Simulation summary

| compound | symmetry | case | method | volume [Å³ per atom] | experiment |
|---|---|---|---|---|---|
| AgSbSSe | R3m, rhombohedral | - | r²SCAN | 28.0 | - |
| carborundum | Pmm2, orthorhombic | - | rev-vdW-DF2 | 13.6 | SiC (R3m): volume = 10.36 Å³/atom (diffraction) |
| BiLa$_2$Sb$_3$ | Aem2, orthorhombic | -1% (001) biaxial strain | GGA-PBEsol | 29.5 | - |
| SnVS$_3$Se | P2$_1$/m, monoclinic | -0.75% [001] uniaxial strain | PBE+D3(BJ) | 20.3 | - |
| Nb4S3Se5 | P3m1 | - | PBE+D3(BJ) | 19.7 | - |
| wurtzite gallium monoarsenide | P6$_3$mc, hexagonal | - | GGA-PBE | 23.7 | GaAs (F-43m): volume = 22.59 Å³/atom (diffraction) |
| CuPt-ordered AlGaAs$_2$ | - | +3.6% (0001) biaxial strain | GFN1-xTB (tight binding) | 24.0 | - |
| Cu$_{10}$ScSr | P6/mmm, hexagonal | at p = 4 GPa | GGA-PBE | 14.6 | - |
| Sr3Fe2Al7 | R-3m | - | GGA-PBE | 20.8 | - |
| Ni$_6$Gd$_3$Si$_2$ | Im$\bar{3}$m, cubic | - | PBE+U | 15.6 | - |
| Mn$_2$BaGe$_2$O$_7$ | Cmcm, orthorhombic | - | PBE+U | 16.6 | - |
| AgTaO3 | R-3c | - | GGA-PBEsol | 12.0 | AgTaO3 (R3c): volume = 12.10 Å³/atom (diffraction) |
| PbSiAs$_2$ | R3m, rhombohedral | - | MACE-MPA-0+D3(BJ) (machine-learned potential) | 27.2 | - |
| β-mercury(I) molybdate | - | +0.8% [001] uniaxial strain | rev-vdW-DF2 | 18.2 | - |
| potassium metaniobate | P4mm, tetragonal | - | CHGNet 0.3.0+D3(BJ) (machine-learned potential) | 13.3 | volume = 12.98 Å³/atom (diffraction) |
| cubic sodium tetraselenoantimonate | - | +2.4% (001) biaxial strain | SevenNet-0 (machine-learned potential) | 27.5 | unstrained Na3SbSe4 (I-43m): volume = 26.38 Å³/atom (diffraction) |
| SnSiGe2 | P3m1 | -1.5% uniaxial strain along [11-20] | GFN1-xTB (tight binding) | 25.6 | - |
| GaInCu$_2$Se$_4$ | I$\bar{4}$, tetragonal | +3% [001] uniaxial strain | vdW-DF | 26.5 | - |
| ScGe$_2$InTe$_5$ | P3m1, trigonal | - | rev-vdW-DF2 | 29.0 | - |
| Zn$_2$HgCdS$_4$ | Cm, monoclinic | -2% (100) biaxial strain | AM05 | 22.0 | - |
| CdZn5S6 | Cm | +2.4% biaxial strain in the (100) plane | Stillinger-Weber (force field) | 21.1 | - |
| CuZr$_5$Sb$_3$ | P6$_3$/mcm, hexagonal | - | SevenNet-l3i5 (machine-learned potential) | 21.0 | - |
| Nb$_2$S$_3$Se | P3m1, trigonal | - | PBE+D3(BJ) | 18.7 | - |
| ZrSi$_2$O$_6$ | C222, orthorhombic | at p = 3 GPa | GGA-PBE | 16.9 | - |